{"compound": "VFeSb", "space_group": "F-43m", "system": "+1.5% uniaxial strain along [001]", "method": "PET-OMat-S (machine-learned potential)", "mean atomic volume [A^3/atom]": 16.3}
{"compound": "In5Ga2Sb3As4", "space_group": "R3m", "system": "-1.2% uniaxial strain along [0001]", "method": "PBEsol", "mean atomic volume [A^3/atom]": 29.1}
{"compound": "strontium gallate", "space_group": "Pnma", "method": "r2SCAN", "mean atomic volume [A^3/atom]": 11.0, "experiment": "SrGa2O4 (P21/c): volume 14.42 Å³/atom (diffraction)"}
{"compound": "C2Sc3", "space_group": "P-3m1", "system": "at 15 GPa", "method": "HSE06", "mean atomic volume [A^3/atom]": 13.3}
{"compound": "titanium orthosilicate", "space_group": "I41/a", "method": "r2SCAN", "mean atomic volume [A^3/atom]": 8.9}
{"compound": "KO2Sc", "space_group": "P63/mmc", "method": "r2SCAN+D3(BJ)-ATM", "mean atomic volume [A^3/atom]": 13.5}
{"compound": "ordered AgAlS1.5Se0.5", "space_group": "C2", "method": "PBEsol", "mean atomic volume [A^3/atom]": 21.5}
{"compound": "ordered W0.25Mo0.75S0.25Se1.75", "space_group": "P3m1", "system": "at 3 GPa", "method": "r2SCAN+D3(BJ)", "mean atomic volume [A^3/atom]": 19.1}